Computed values

[HSE06+D3] ZrSb2Se5 (C2/m): calculated band gap = 0.10 eV
[r2SCAN meta-GGA] Mg2Pd4Si (P4/mmm): calculated band gap = 0.00 eV
[HSE06 hybrid DFT] AgAlSiTe4 (I-4): calculated band gap = 2.15 eV
[GGA-PBE] ZrCuBi (F-43m): calculated band gap = 0.00 eV
[HSE06 hybrid DFT] CsSnBiAs2 (P3m1): calculated band gap = 0.59 eV
[DD-r²SCANH with spin-orbit coupling] LuInGa2O6 (P31m): calculated band gap = 4.93 eV
[HSE06 hybrid DFT] CsNaBe2Cl6 (C2/c): calculated band gap = 7.05 eV
[HSE06 hybrid DFT] half-Heusler LiAlSi: calculated band gap = 0.48 eV
[HSE06+D3] La2Bi3Te3I9 (Cm): calculated band gap = 2.00 eV
[G0W0 with spin-orbit coupling] Ca2ScNbO6 (R3): calculated band gap = 5.71 eV
[G0W0 with spin-orbit coupling] GaTeCl (Pnnm): calculated band gap = 3.38 eV
[r2SCAN meta-GGA] Ca4Cu2P3I (P-3m1): calculated band gap = 0.62 eV
[HSE06 hybrid DFT] NaAs3O4Cl2 (P1): calculated band gap = 3.78 eV
[r2SCAN meta-GGA] TaReSi (P-62m): calculated band gap = 0.00 eV; vs measured: TaReSi (Ima2): band gap = 0 eV (a metal, no gap)
[HSE06 hybrid DFT] scheelite-type LuAsO4: calculated band gap = 5.91 eV
[HSE06 hybrid DFT] CuHgSeCl (Pbam): calculated band gap = 1.59 eV
[r2SCAN meta-GGA] LiFeSi (P21/m): calculated band gap = 0.00 eV
[HSE06 hybrid DFT] KBeVO4 (I-4): calculated band gap = 5.07 eV
[r2SCAN meta-GGA] KP2N3F2 (P31m): calculated band gap = 5.73 eV
[r2SCAN meta-GGA] Sr2Cu2O5 (Pbam): calculated band gap = 0.00 eV
[r2SCAN meta-GGA] Na5Si(PO4)3 (R32): calculated band gap = 5.86 eV
[r²SCAN+rVV10] AgSb2S3Cl (P21/m): calculated band gap = 1.37 eV
[r2SCAN meta-GGA] Sr2RuIr4B4 (Fmmm): calculated band gap = 0.00 eV
[r²SCAN+rVV10] Cs2In2Sb2O7 (P-3m1): calculated band gap = 3.44 eV